First-principles data

Experiment gives W (Im-3m) a C44 of 160.7 GPa (single crystal, 300 K, adiabatic), a Poisson's ratio of 0.28 (polycrystal, 295 K), a longitudinal speed of sound of 5.319 km/s, a transverse speed of sound of 2870 m/s, or 2.87 km/s (bcc) and a Debye temperature of 383 K (calorimetric, limit T to 0 K). Within r²SCAN, W (Im-3m, No. 229) is found to have an elastic stiffness coefficient c<sub>44</sub> of 151.8 GPa, a Hill-averaged Poisson ratio of 0.286, a polycrystalline longitudinal elastic wave velocity v<sub>l</sub> of 5.283 km/s, a polycrystalline transverse sound velocity of 2.892 km/s and a Debye temperature (elastic) of 381.3 K. CdZnS<sub>2</sub> (P3m1, No. 156) (biaxially strained by +4.5% in the (11-20) plane) was studied in Stillinger-Weber (force field), where its V/N equals 23.4 Å³ per atom. SiO<sub>2</sub> (P6<sub>3</sub>22, No. 182) (under biaxial strain of +2.4% in the (0001) plane, other dimensions fixed) was studied in Tersoff (force field), where its energy relative to the unstrained structure equals 9.525 meV per atom and its mean biaxial stress (tension positive) equals 3.791 GPa. Si<sub>3</sub>C<sub>2</sub>Ge (P3m1, No. 156) was studied in PET-OMat-S (machine-learned potential), where its bulk modulus B<sub>0</sub> equals 134 GPa. Within GGA-PBE, Pb2SiN2Cl2 (C2/m) (at 2 GPa) is found to have a unit-cell parameter a of 11.26 Å, a lattice parameter b of 3.770 Å, a c of 6.916 Å, a ρ<sub>calc</sub> of 6.197 g/cm3 and an avg. NN distance r<sub>NN</sub> of 2.170 Å. Within r²SCAN+D3(BJ), ScHO<sub>2</sub> (Cmc2<sub>1</sub>, No. 36) (P = 6 GPa) is found to have a softest optical mode frequency at q = 0 (negative if unstable) of 179.6 1/cm. Within SevenNet-l3i5 (machine-learned potential), InAlPAs (R3m, No. 160) (biaxially strained by -1.5% in the (0001) plane) is found to have a V/N of 24.2 Å³ per atom. Within GGA-PBE, a free-standing 2D crystal of TiSe<sub>2</sub> is found to have a work function Φ of 5.33 eV. GaAlN<sub>2</sub> (P3m1, No. 156) (P3m1 site ordering, fraction of unlike pairs = 17%) was studied in GGA-PBE (remark: doubtful: it includes the strain energy of another functional's geometry), where its energy per atom referenced to the P3m1-ordered phase with 33% unlike pairs equals -0.221 meV per atom. In experiments on Ge (Fd-3m), the volume is 22.64 Å³/atom (298 K, diffraction). 4H-Ge (P63/mmc) (started as P63/mmc) was studied in GGA-PBE, where its V/N equals 24.0 Å³ per atom. Experimentally, Mg0.5Zn0.5O (alloy) has a band gap of 4.5 eV (film, metastable solid solution). MgZnO<sub>2</sub> (P3m1, No. 156) (P3m1 site ordering, fraction of unlike pairs = 17%) was studied in HSE06@PBE, where its calculated bandgap equals 3.10 eV. Hf<sub>9</sub>V<sub>3</sub>WP (P6<sub>3</sub>/mmc, No. 194) was studied in GGA-PBE, where its unit-cell parameter a equals 8.560 Å and its c equals 8.539 Å. Within LDA, In2Ga2PAs3 (R3m) is found to have a V/N of 24.2 Å³ per atom. Within GGA-PBE, Na<sub>3</sub>OBr (Pm-3m, No. 221) is found to have a hole effective mass (harmonic mean over directions) of 1.463 m₀. InVC<sub>2</sub> (R3m, No. 160) was studied in PET-MAD-S 1.6 (machine-learned potential), where its elastic stiffness coefficient c<sub>44</sub> equals 31.17 GPa, its Hill-averaged Poisson ratio equals 0.360, its polycrystalline longitudinal elastic wave velocity v<sub>l</sub> equals 6.002 km/s, its polycrystalline transverse sound velocity equals 2.806 km/s and its Debye temperature (elastic) equals 391.1 K. Within MACE-MPA-0 (machine-learned potential), Mn<sub>2</sub>CoAuGe<sub>2</sub> (P-6m2, No. 187) (remark: not the ground state) is found to have an elastic stiffness coefficient c<sub>44</sub> of 23.54 GPa, a Hill-averaged Poisson ratio of 0.382, a polycrystalline longitudinal elastic wave velocity v<sub>l</sub> of 4.090 km/s, a polycrystalline transverse sound velocity of 1.789 km/s and a Debye temperature (elastic) of 244.7 K. GaAlSb<sub>2</sub> (P3m1, No. 156) was studied in PET-MAD-S 1.6 (machine-learned potential), where its heat of formation equals -0.24 eV atom⁻¹. Ti2PtNiSi4 (Pm) (+0.5% biaxial strain in the (010) plane) was studied in PW91, where its density of electronic states g(E) within roughly 0.2 eV on either side of the Fermi level equals 0.605 states/eV per atom. Mo<sub>3</sub>Te (Fm-3m, No. 225) was studied in PET-OMat-S (machine-learned potential), where its V/N equals 16.9 Å³ per atom. SrMn<sub>2</sub>As<sub>2</sub> (P-3m1, No. 164) (magnetic ordering: ferromagnetic) was studied in LDA, where its magnetic moment equals 0.85 Bohr magnetons per atom. Within GGA-PBEsol, HfZr3N4 (Pm-3m) is found to have a V/N of 11.7 Å³ per atom. Within HSE06@PBE, cubic CsPbCl3 (Pm-3m) (-0.8% biaxial strain in the (001) plane) is found to have a calculated minimum direct band gap of 2.670 eV. Within r²SCAN+D3(BJ), hexagonal Cu9PrMg2 (#194) is found to have a maximum spin magnetic moment on a single atom of 0.442 μ_B. Within GGA-PBE, AuGaTe<sub>2</sub> (R3m, No. 160) (constrained to the AuInTe<sub>2</sub> lattice) is found to have an avg. NN distance r<sub>NN</sub> of 2.730 Å and an average nearest-neighbor distance at the 4-coordinate Ga site of 2.814 Å.